Computed values

compound; symmetry; system; theory; remark; result; measured
palladium gold sulfide Pd4AuS; C2/c; 197Au Mössbauer parameters; r²SCAN; -; "electric quadrupole splitting at the gold nucleus 0.31 mm/s; electric field gradient V_zz at Au 2.93 ×10²¹ V/m²; asymmetry parameter of the electric field gradient at Au 0.05"; -
ordered Rb0.5K1.5AuBi; Pm; -; r2SCAN+rVV10; -; "abs(C_Q) for Au 572 MHz; highest Au NQR frequency 286 MHz"; -
strontium scandium iridium oxide SrScIrO6; P312; -; HSE; -; theoretical direct band gap 1.00 eV; -
SrFeRhSi2; I-4m2; -; r²SCAN; -; velocity of the slowest spin waves 59 km s⁻¹; -
Ag2GeS3; Cmc21; -; GW (G0W0@r2SCAN); -; theoretical band gap 1.89 eV; band gap = 2.04 eV (powder, UV-vis diffuse reflectance)
Ti6CoIn2 intermetallic; P-62m; -; r2SCAN + spin-orbit coupling; -; Co orbital moment for magnetization along the c axis 0.006 Bohr magnetons; -
CoPt2Zn; Cmmm; -; r2SCAN + spin-orbit coupling; -; Co orbital moment for magnetization along the c axis 0.045 Bohr magnetons; -
potassium tin oxide K2SnO2; P2_12_12_1; -; r²SCAN; -; effective mass of the electron polaron 5.3 m₀; -
K3Ge(OH)S3·H2O; P-1; V_H, on the 2i (0.36, 0.08, 0.38) site; r2SCAN with HSE06 band edges; -; "E(+/−) - E_VBM 1.36 eV; E_CBM - E(+/−) 2.92 eV"; -
amorphous SiO2/largely crystalline HfO2 with a mixed oxide layer of 75% P and 25% Nb; -; -; r²SCAN; a learned potential made the glass; ΔV_th -0.595 V; -
Pm-3n W(111) on R-3m KHoS2(0001); -; -; r2SCAN+rVV10; this method failed a lab check: work of separation; work of separation 0.37 J/m^2; -
francium lanthanum mercury telluride FrLaHgTe3; Cmcm; -; r2SCAN+rVV10; -; "asymmetry parameter of the electric field gradient at Fr 0.09; electric field gradient V_zz at Hg -14.8 ×10²¹ V/m²; asymmetry parameter of the electric field gradient at Hg 0.34; abs(C_Q) for Hg 138 MHz; highest Hg NQR frequency 70.5 MHz"; -